Simulation summary

In experiments on unstrained ZnO (P63mc), the highest zone-centre phonon is 551.7 cm⁻¹ (single crystal, 10 K, inelastic neutron scattering).
Q: What does GGA-PBEsol give for B3 ZnO (+3.6% shear strain between [001] and [110]) (remark: without LO-TO splitting)?
A: The highest zone-center phonon frequency is 388 cm⁻¹.

Q: What does PET-OMat-S (machine-learned potential) give for Cr₂PAs (space group P-6m2, hexagonal) (remark: without LO-TO splitting)?
A: The highest zone-center phonon frequency is 299 cm⁻¹.